1. W3MoS3Se5 [P3m1, trigonal], neutral S_Se (site 2 of 5), 36-site supercell: HSE06@PBE calculated widest gap near the Fermi level 1.022 eV, calculated gap between filled and empty levels 1.022 eV
2. HfGeSi4N8 [Pm, monoclinic]: GGA-PBEsol density 4.799 g/cm³, mean distance to the nearest neighbour 1.763 Å, lattice constant a 7.896 Å, lattice constant b 3.012 Å, lattice constant c 7.927 Å, β of the conventional cell 119.2 °
3. ordered PtGe0.5Si0.5 (010) surface [Pmc21, orthorhombic], 18.2 Å slab: GGA-PBE surface energy 1.59 J/m²
4. Ta2W3Ge2Si8 [Fmm2, orthorhombic], Ga_Ge, with 25% gallium: WC density of states within about 0.4 eV of the Fermi level 0.260 states/eV per atom
5. CoCuSi2 [Pmc21], (010) surface, 11.3 Å film: WC (remark: doubtful: it includes the strain energy of another functional's geometry) surface energy 2.03 J/m²
6. InGaPSb [Pmc21, orthorhombic]: r²SCAN formation energy -0.30 eV per atom
7. CoFe (010) surface [Cmmm, orthorhombic], 8.0 Å slab: PW91 magnetic moment 2.20 μB per atom
8. InGa3Sb4 [P-43m]: r²SCAN lattice constant a 6.242 Å, density 5.538 g/cm³, mean distance to the nearest neighbour 2.689 Å, mean distance from In to its 4 nearest neighbours 2.791 Å
9. MgSc2Ga2 [P4/mbm]: GGA-PBEsol formation energy -0.55 eV per atom
10. BeO [P42/mnm]: HSE06@PBE calculated widest gap near the Fermi level 9.059 eV, calculated gap between filled and empty levels 9.059 eV; vs experiment: BeO (P63mc): band gap 10.6 eV
11. wurtzite mercury(II) telluride: CHGNet 0.3.0 (machine-learned potential) volume 36.9 Å³ per atom; vs experiment: HgTe (F-43m): volume 33.50 Å³/atom (diffraction)
12. cubic cadmium(II) selenide (110) surface [F-43m, cubic], 11.0 Å slab: HSE06@PBE ionization energy 6.24 eV; vs experiment: CdSe (wurtzite, P63mc): ionisation energy 6.62 eV ((110) face, photothreshold)